HfPtSe₄ (hafnium platinum selenide) (P2/m), (100) plane strained biaxially by +3%
functional: PET-OMat-S+D3(BJ) (machine-learned potential)
cell volume per atom: 23.2 Å^3/atom

Ge₂SiC (Pmm2), +1% strain applied along the [010] axis
functional: GGA-PBE
longest Ge bond length in the first coordination shell: 2.517 Å
mean lateral strain ε_lat: -0.230 %

TiZrN₂O (Cc), (001) plane strained biaxially by -1%
functional: PET-OMAD-S+D3(BJ) (machine-learned potential)
cell volume per atom: 11.0 Å^3/atom

CdCl₂ (cadmium chloride), 2D slab, uniaxial ΔL/L_0 = +2% along the in-plane direction orthogonal to a shortest lattice vector
functional: PBE+SOC
calculated bandgap: 4.05 eV

AgCuS₂ (silver copper sulfide) (P2₁/c)
functional: GGA-PBE
cell volume per atom: 19.9 Å^3/atom

orthorhombic SnS (Pnma)
functional: rVV10
Voigt–Reuss–Hill shear modulus: 17.89 GPa
polycrystalline Young's modulus (Hill): 45.08 GPa
Poisson's ratio (Voigt–Reuss–Hill average): 0.260
experiment: shear modulus = 23.11 GPa (polycrystal, 97% dense, ultrasonic speeds), Young's modulus = 39.6 GPa (ultrasonic pulse echo), Poisson's ratio = 0.37 (ultrasonic pulse echo)

BiSbTe3, sheet, -0.5% biaxial strain in its plane
functional: PBE0@PBE
remark: doubtful: the step to a band edge, which was taken from another method's bands, may not hold here
calculated bandgap: 1.75 eV

ordered NiSe₀.₅Te₀.₅, 2D slab
functional: GGA-PBEsol
lattice parameter a: 3.741 Å
average nearest-neighbor distance: 2.337 Å
distance between the outermost atomic planes: 3.428 Å

NaYS2 (R-3m)
functional: GGA-PBE
calculated bandgap: 2.31 eV
experiment: NaYS2 (R-3m): optical gap = 4.01 eV (at room temperature, from photoluminescence excitation spectra, on an Eu-doped single crystal)

ordered Hf₀.₅Zr₀.₅TiN (P2₁)
functional: GGA-PBE
shortest Hf nearest-neighbour distance: 2.229 Å
longest Hf bond length in the first coordination shell: 2.236 Å

HgF₂ (mercury fluoride) (P4₂/mnm)
functional: DFT-LDA
remark: doubtful: it relaxed to a cell whose proportions differ from the given one's by over 8%; without LO-TO splitting
top zone-centre optical mode: 490 cm⁻¹

InGa3N4 (P3m1), +1% biaxial strain in the (0001) plane, other dimensions held
functional: PBE0@PBE
calculated bandgap: 2.21 eV
experiment: InGa3N4 (alloy, P63mc): band gap = 2.55 eV (film, 105 nm, 295 K, optical transmission)